compound & space group & system & functional & remark & result & measured \\
\hline
ZnCdMg$_2$O$_4$ & Amm2, #38 & - & DFT-PBEsol & - & bulk modulus 119 GPa & - \\
MgSiF$_6$ & Fm-3m, #225 & - & SevenNet-0 (machine-learned potential) & - & volume 12.7 Å³/atom & - \\
ordered Ga$_{0.5}$Al$_{0.5}$N & P-4m2, #115 & at 2.5 GPa & M05 & - & calculated band gap 5.19 eV & - \\
InK$_2$CsCl$_6$ & R3, #146 & - & LAK & doubtful & hole mass (harmonic mean over directions) 5.274 m_e & - \\
V$_3$HfO$_8$ & Immm, #71 & - & DFT (LDA) & - & density of states within about 0.4 eV of the Fermi level 0.515 states/eV per atom; spin polarisation near the Fermi level 88.35 %; largest spin moment on one atom 1.088 μB & - \\
CrVSe$_2$ & P-4m2, #115 & - & DFT (LDA) & - & calculated band gap 0.00 eV & - \\
CeFeGe3 & I4mm & at 2.5 GPa & DFT-r2SCAN & doubtful: the average over energy may be far from the value at the Fermi level itself, and can even change the other way & density of states within about 0.2 eV of the Fermi level 0.801 states/eV per atom & - \\
Mn & R-3m & at 15 GPa & DFT-HSE06 & without LO-TO splitting & highest zone-center phonon 305 cm-1 & - \\
SnZnSbP & Cc, #9 & - & LAK & doubtful: it includes the strain energy of another functional's geometry & energy of mixing from ZnSnP2 and ZnSnSb2 in the I-42d structure 39.65 meV/atom & - \\
ordered Sc$_{0.5}$Al$_{0.5}$N & R-3m, #166 & - & PBE0 & - & calculated band gap 2.24 eV & - \\
CdIn2GeSb4 & I-42m & - & DFT (LDA) & - & bulk modulus 48 GPa & - \\
In$_2$RhPd & Fm-3m, #225 & in the PdNiIn$_2$ lattice & DFT-HSE06 & - & calculated band gap 0.00 eV & - \\
AgPt$_2$Nb & P4/mmm, #123 & - & PET-OMat-S (machine-learned potential) & - & volume 16.8 Å³/atom & - \\
Th$_2$As$_2$Se & P-3m1, #164 & - & LDA+SOC & - & shear modulus (Hill average) 18.43 GPa; Young's modulus (Hill average) 51.75 GPa; elastic constant C11 108.2 GPa; elastic constant C12 79.60 GPa; elastic constant C13 77.50 GPa; elastic constant C33 124.4 GPa & - \\
Ga$_2$RhMg$_3$ & Immm, #71 & +1% strain applied along the [100] axis & DFT-r2SCAN & without LO-TO splitting & highest zone-center phonon 295 cm-1 & - \\
YPtSb & F-43m & - & DFT-PBEsol & - & lattice constant a 6.529 Å; density 9.686 g/cm³; mean distance to the nearest neighbour 2.827 Å; mean distance from Y to its 4 nearest neighbours 2.827 Å & a = 6.532 Å (powder) \\
CuAl2-type CuIn$_2$ & - & - & MACE-MPA-0 (machine-learned potential) & - & volume 20.3 Å³/atom & - \\
wurtzite-kesterite ZnCu$_2$SiS$_4$ & - & -1.2% biaxial strain parallel to (100) & r2SCAN+D3(BJ) & - & energy relative to the unstrained cell 2.280 meV/atom; mean in-plane stress, positive in tension -1.740 GPa & - \\
ScCsSSe & R3m, #160 & - & PET-OMAD-S (machine-learned potential) & - & volume 26.4 Å³/atom & - \\
Hg$_3$PClI$_2$ & Pm, #6 & - & DFT-PBEsol & - & bulk modulus 11 GPa & - \\
MgSb$_4$O$_8$ & P-1, #2 & - & MACE-MPA-0 (machine-learned potential) & - & volume 15.0 Å³/atom & - \\
ordered Mg$_{0.75}$Cd$_{0.25}$S & Cmmm, #65 & - & DFT-r2SCAN & without LO-TO splitting & highest zone-center phonon 332 cm-1 & - \\
PbSn$_2$Ni$_3$ & R32, #155 & - & DFT-r2SCAN & without LO-TO splitting & highest zone-center phonon 249 cm-1 & - \\
ordered PbSe$_{0.5}$Te$_{0.5}$ & Pmm2, #25 & +0.8% strain applied along the [010] axis & DFT-r2SCAN & - & lowest optical phonon at the zone centre (negative if imaginary) -50.05 cm⁻¹ & - \\